First-principles data

PdNi3 [P-6m2, No. 187] was studied in EAM (force field), where its shear modulus (Hill average) equals 55.00 GPa, its Young's modulus (Hill average) equals 146.0 GPa, its elastic constant C11 equals 240.2 GPa, its elastic constant C12 equals 124.7 GPa, its elastic constant C13 equals 79.22 GPa and its elastic constant C33 equals 228.1 GPa.

HfTa5C6 [P-3m1] was studied in PET-OMAD-S (machine-learned potential), where its shear modulus (Hill average) equals 164.6 GPa, its Young's modulus (Hill average) equals 416.1 GPa, its elastic constant C11 equals 503.0 GPa, its elastic constant C12 equals 165.4 GPa, its elastic constant C13 equals 215.0 GPa and its elastic constant C33 equals 447.8 GPa.

Within GGA-PBEsol, ordered AlP0.5Sb0.5 [R3m, No. 160] (at 2 GPa) is found to have a shear modulus (Hill average) of 35.22 GPa, a Young's modulus (Hill average) of 91.17 GPa, an elastic constant C11 of 126.7 GPa, an elastic constant C12 of 48.69 GPa and an elastic constant C13 of 43.13 GPa.

Within GGA-PBEsol, diamond cubic Si [Fd-3m] is found to have a shear modulus (Hill average) of 61.77 GPa, a Young's modulus (Hill average) of 151.3 GPa, an elastic constant C11 of 154.8 GPa, an elastic constant C12 of 59.96 GPa and an elastic constant C44 of 73.72 GPa. In experiments on it, the shear modulus is 68.1 GPa (isotropic-solid value), the Young's modulus is 179 GPa (single crystal, 298 K, whisker), the C11 is 165.6 GPa (cubic, single crystal), the C12 is 64 GPa (single crystal, 300 K) and the C44 is 79.6 GPa (single crystal, 298 K, adiabatic).

Within MACE-MPA-0 (machine-learned potential), cubic GeTe is found to have a shear modulus (Hill average) of 32.26 GPa, a Young's modulus (Hill average) of 79.39 GPa, an elastic constant C11 of 143.2 GPa, an elastic constant C12 of 2.02 GPa and an elastic constant C44 of 17.91 GPa. Experimentally, GeTe (R3m) has a shear modulus of 23.4 GPa (ultrasonic pulse-echo time of flight). Experimentally, GeTe (rhombohedral, R3m) has a Young's modulus of 58.5 GPa (ceramic, 300 K, derived from ultrasonic sound velocities).

AlSb [F-43m, No. 216] was studied in DFT-LDA, where its shear modulus (Hill average) equals 30.18 GPa, its Young's modulus (Hill average) equals 76.92 GPa, its elastic constant C11 equals 84.79 GPa, its elastic constant C12 equals 42.82 GPa and its elastic constant C44 equals 38.50 GPa. As measured, it has a shear modulus of 32.5 GPa (isotropic average), a Young's modulus of 83 GPa (polycrystal, 298 K), a C11 of 87.7 GPa (single crystal, 300 K), a C12 of 43.4 GPa (cubic) and a C44 of 41.55 GPa (sphalerite, 300 K, ultrasonic wave propagation).

Al2GaPd2Pt [Cmmm, No. 65] was studied in PET-OMat-S (machine-learned potential), where its shear modulus (Hill average) equals 37.68 GPa and its Young's modulus (Hill average) equals 104.4 GPa.

Within SevenNet-l3i5+D3(BJ) (machine-learned potential), ordered H2Mg0.5Zn0.5O2 [C2/m, No. 12] is found to have a shear modulus (Hill average) of 38.75 GPa, a Young's modulus (Hill average) of 95.55 GPa and a Poisson's ratio (Hill average) of 0.233.

Within r2SCAN+D3(BJ), Ga3PAs2 [Imm2, No. 44] is found to have a shear modulus (Hill average) of 52.02 GPa, a Young's modulus (Hill average) of 128.6 GPa, a Poisson's ratio (Hill average) of 0.236, a Vickers hardness (empirical estimate) of 7.855 GPa and a longitudinal speed of sound in a polycrystal of 5.484 km/s.

Within GGA-PBEsol, zinc-blende Si0.5Ge0.5 is found to have a shear modulus (Hill average) of 56.32 GPa, a Young's modulus (Hill average) of 137.4 GPa and an energy relative to the R3 structure of -4.79 meV/atom.

Within PET-MAD-S 1.6 (machine-learned potential), Ag2B [P4_2/mnm, No. 136] is found to have a shear modulus (Hill average) of 11.37 GPa and a Young's modulus (Hill average) of 32.43 GPa.

Within PET-MAD-S 1.6 (machine-learned potential), Al3In3P2Sb4 [P3m1, No. 156] is found to have a shear modulus (Hill average) of 25.59 GPa, a Young's modulus (Hill average) of 65.98 GPa, an elastic constant C11 of 90.78 GPa, an elastic constant C12 of 34.34 GPa, an elastic constant C13 of 29.61 GPa and an elastic constant C33 of 101.5 GPa.

TaBa2ScO6 [Amm2, No. 38] was studied in MACE-MPA-0 (machine-learned potential), where its shear modulus (Hill average) equals 77.47 GPa, its Young's modulus (Hill average) equals 192.6 GPa, its Poisson's ratio (Hill average) equals 0.243, its longitudinal speed of sound in a polycrystal equals 5.791 km/s, its transverse speed of sound in a polycrystal equals 3.376 km/s and its elastic Debye temperature equals 456.4 K.

Within AM05, Sr [Fm-3m, No. 225] (remark: doubtful: differences from other cells or methods may come from unequal k-meshes, smearings or other settings) is found to have a shear modulus (Hill average) of 6.14 GPa, a Young's modulus (Hill average) of 15.78 GPa, an elastic constant C11 of 15.31 GPa, an elastic constant C12 of 10.64 GPa and an elastic constant C44 of 11.46 GPa. In the lab, it shows a shear modulus of 6.08 GPa (fcc, 298 K, annealed), a Young's modulus of 15.69 GPa (fcc), a C11 of 14.7 GPa (single crystal, 298 K), a C12 of 12.04 GPa (from measured phonon spectra) and a C44 of 9.9 GPa (from measured phonon spectra).

Within EAM (force field), Al3Cu3Ni2 [C2/m, No. 12] (remark: doubtful: it relaxed to a cell whose proportions differ from the given one's by over 8%) is found to have a shear modulus (Hill average) of 23.88 GPa, a Young's modulus (Hill average) of 65.42 GPa, a Poisson's ratio (Hill average) of 0.370, a longitudinal speed of sound in a polycrystal of 4.381 km/s, a transverse speed of sound in a polycrystal of 1.991 km/s and an elastic Debye temperature of 281.3 K.

rock-salt CrN [Fm-3m, No. 225] was studied in MACE-MPA-0 (machine-learned potential) (remark: not the ground state), where its shear modulus (Hill average) equals 37.51 GPa, its Young's modulus (Hill average) equals 103.6 GPa, its elastic constant C11 equals 319.9 GPa, its elastic constant C12 equals 58.06 GPa, its elastic constant C44 equals 10.37 GPa and its Poisson's ratio (Hill average) equals 0.381. Experiment gives it a Young's modulus of 400 GPa (B1-NaCl). Experiment gives CrN (Fm-3m) a C11 of 540 GPa (film, X-ray diffraction strain analysis of a polycrystalline coating) and a Poisson's ratio of 0.22 (film).

Within MACE-MPA-0 (machine-learned potential), BaSiO3 [Amm2, No. 38] is found to have a shear modulus (Hill average) of 49.97 GPa, a Young's modulus (Hill average) of 124.5 GPa, a Poisson's ratio (Hill average) of 0.246, a longitudinal speed of sound in a polycrystal of 5.401 km/s, a transverse speed of sound in a polycrystal of 3.136 km/s and an elastic Debye temperature of 430.4 K.

ZnTeO4 [F-43m, No. 216] was studied in GGA-PBEsol, where its shear modulus (Hill average) equals 7.13 GPa, its Young's modulus (Hill average) equals 20.62 GPa, its elastic constant C11 equals 68.65 GPa, its elastic constant C12 equals 62.00 GPa, its elastic constant C44 equals 11.80 GPa and its Poisson's ratio (Hill average) equals 0.447.

Ga2BC2 [I4/mmm] was studied in PET-OMAD-S (machine-learned potential), where its shear modulus (Hill average) equals 38.17 GPa, its Young's modulus (Hill average) equals 104.2 GPa, its elastic constant C11 equals 275.0 GPa, its elastic constant C12 equals -7.83 GPa, its elastic constant C13 equals 75.38 GPa and its elastic constant C33 equals 360.1 GPa.

Within PET-OMat-S (machine-learned potential), IrCoRuSi6 [I4mm, No. 107] is found to have a shear modulus (Hill average) of 38.50 GPa, a Young's modulus (Hill average) of 107.0 GPa, an elastic constant C11 of 206.1 GPa, an elastic constant C12 of 112.6 GPa, an elastic constant C13 of 160.4 GPa and an elastic constant C33 of 201.7 GPa.

Within PET-OMAD-S (machine-learned potential), InGa3Sb4 [P-43m] is found to have a shear modulus (Hill average) of 25.10 GPa, a Young's modulus (Hill average) of 64.07 GPa, an elastic constant C11 of 69.70 GPa, an elastic constant C12 of 36.68 GPa and an elastic constant C44 of 33.25 GPa.

Within GGA-PBEsol, fluorite-type SrCl2 [Fm-3m, No. 225] is found to have a shear modulus (Hill average) of 14.86 GPa, a Young's modulus (Hill average) of 39.46 GPa, an elastic constant C11 of 72.73 GPa, an elastic constant C12 of 20.82 GPa and an elastic constant C44 of 10.05 GPa. Experimentally, SrCl2 (Fm-3m) has a shear modulus of 14.69 GPa (fluorite, 300 K, Hill average from single-crystal constants, resonance), a C11 of 70.2 GPa (195 K, ultrasonic pulse echo), a C12 of 16.4 GPa (195 K, ultrasonic pulse echo) and a C44 of 9.72 GPa.

Within GGA-PBEsol, InGaSb2 [P3m1] is found to have a shear modulus (Hill average) of 24.09 GPa, a Young's modulus (Hill average) of 61.50 GPa, an elastic constant C11 of 79.62 GPa, an elastic constant C12 of 31.44 GPa, an elastic constant C13 of 23.31 GPa and an elastic constant C33 of 97.82 GPa.

Within PET-OMat-S (machine-learned potential), PdNi3GeSi3 [Pm, No. 6] is found to have a shear modulus (Hill average) of 55.16 GPa, a Young's modulus (Hill average) of 147.3 GPa, a Poisson's ratio (Hill average) of 0.336, a longitudinal speed of sound in a polycrystal of 5.695 km/s, a transverse speed of sound in a polycrystal of 2.832 km/s and an elastic Debye temperature of 399.8 K.

Hg6S3Te2Se [P31m, No. 157] was studied in PET-OMAD-S (machine-learned potential), where its shear modulus (Hill average) equals 12.27 GPa, its Young's modulus (Hill average) equals 33.95 GPa, its elastic constant C11 equals 65.21 GPa, its elastic constant C12 equals 41.32 GPa, its elastic constant C13 equals 35.25 GPa and its elastic constant C33 equals 81.08 GPa.

Within GFN1-xTB (tight binding), zinc-blende GaAs [F-43m, No. 216] is found to have a shear modulus (Hill average) of 29.63 GPa, a Young's modulus (Hill average) of 75.55 GPa, an elastic constant C11 of 83.75 GPa, an elastic constant C12 of 42.11 GPa, an elastic constant C44 of 37.53 GPa and a Poisson's ratio (Hill average) of 0.275. When it is measured, the shear modulus is 46.6 GPa, the Young's modulus is 116 GPa, the C11 is 118.8 GPa (single crystal, 300 K), the C12 is 53.8 GPa (zinc blende, 300 K), the C44 is 59.4 GPa (zincblende, single crystal, pure) and the Poisson's ratio is 0.29 (sphalerite).

Within r2SCAN meta-GGA, TaRbO3 [Amm2, No. 38] (remark: doubtful: the cell is unstable against strain in DFT) is found to have a shear modulus (Hill average) of 46.38 GPa, a Young's modulus (Hill average) of 124.7 GPa, a Poisson's ratio (Hill average) of 0.344, a longitudinal speed of sound in a polycrystal of 4.983 km/s, a transverse speed of sound in a polycrystal of 2.428 km/s and an elastic Debye temperature of 343.0 K.

Sr6GeN2S [P4/mmm, No. 123] was studied in GGA-PBEsol, where its shear modulus (Hill average) equals 32.75 GPa, its Young's modulus (Hill average) equals 80.08 GPa, its elastic constant C11 equals 102.0 GPa, its elastic constant C12 equals 21.02 GPa, its elastic constant C13 equals 20.07 GPa and its elastic constant C33 equals 106.7 GPa.

Co7Mn [P4/mmm, No. 123] was studied in PET-OMat-S (machine-learned potential), where its shear modulus (Hill average) equals 81.52 GPa, its Young's modulus (Hill average) equals 199.0 GPa, its elastic constant C11 equals 179.7 GPa, its elastic constant C12 equals 97.53 GPa, its elastic constant C13 equals 85.06 GPa and its elastic constant C33 equals 175.1 GPa.

Cd4S3Te [P3m1] was studied in MACE-MPA-0 (machine-learned potential), where its shear modulus (Hill average) equals 13.58 GPa, its Young's modulus (Hill average) equals 36.92 GPa, its elastic constant C11 equals 60.64 GPa, its elastic constant C12 equals 36.58 GPa, its elastic constant C13 equals 30.59 GPa and its elastic constant C33 equals 76.79 GPa.

MoSeTe [P6_3mc, No. 186] was studied in PBE+D2, where its shear modulus (Hill average) equals 38.61 GPa, its Young's modulus (Hill average) equals 94.81 GPa, its elastic constant C11 equals 158.1 GPa, its elastic constant C12 equals 41.76 GPa and its elastic constant C13 equals 19.90 GPa.

ordered In0.5Ga0.5N [P3m1, No. 156] was studied in GGA-PBEsol, where its shear modulus (Hill average) equals 71.28 GPa, its Young's modulus (Hill average) equals 185.2 GPa, its elastic constant C11 equals 248.2 GPa, its elastic constant C12 equals 105.7 GPa and its elastic constant C13 equals 91.82 GPa.